orthorhombic BaO₆SrTiZr (space group Pmmm, No. 47) | DFT (PBEsol) | average volume per atom: 13 Å³ per atom
orthorhombic HfS₄Sn (space group Imma, No. 74) | DFT (PBEsol) | average volume per atom: 23 Å³ per atom
orthorhombic IrO₄Rh (space group Cmmm, No. 65) | DFT (PBEsol) | average volume per atom: 10 Å³ per atom
tetragonal CHfNZr (space group I4̄m2, No. 119) | PET-OMAD-S (machine-learned potential) | average volume per atom: 12 Å³ per atom
trigonal Cu₄NaO₂S₂ (space group P3m1, No. 156) | DFT (PBEsol) | average volume per atom: 14 Å³ per atom
BiSbTe3 (space group C2/m) | PBE+D3(BJ) | average volume per atom: 33 Å³ per atom
YPtGa3 (space group I-4m2) | DFT (PBEsol) | average volume per atom: 18 Å³ per atom
monoclinic Al₅As₆In (space group Cm, No. 8) | MACE-MPA-0+D3(BJ) (machine-learned potential) | average volume per atom: 24 Å³ per atom
HfTiSi6O16 (space group C2) | MACE-MPA-0 (machine-learned potential) | average volume per atom: 17 Å³ per atom
trigonal AuPdSn₂ (space group P3̄m1, No. 164) | PET-MAD-S 1.6 (machine-learned potential) | average volume per atom: 21 Å³ per atom
hexagonal GeO₂ | DFT (PBEsol) | average volume per atom: 14 Å³ per atom; vs measured: volume = 13.53 Å³/atom (diffraction)
tetragonal AsIn₂Sb (space group P4̄m2, No. 115) | DFT (PBEsol) | average volume per atom: 31 Å³ per atom
Fe3Ni4 (space group C2/m) | SevenNet-0 (machine-learned potential) | average volume per atom: 11 Å³ per atom
rhombohedral GeHf₂O₆Zn (space group R3, No. 146) | DFT (PBEsol) | average volume per atom: 12 Å³ per atom
tetragonal CaLiPt₁₂Zr₂ (space group I4/mmm, No. 139) | DFT (PBE) | average volume per atom: 16 Å³ per atom
orthorhombic CGe₃Si₂ (space group Imm2, No. 44) | PBE+D3 | average volume per atom: 18 Å³ per atom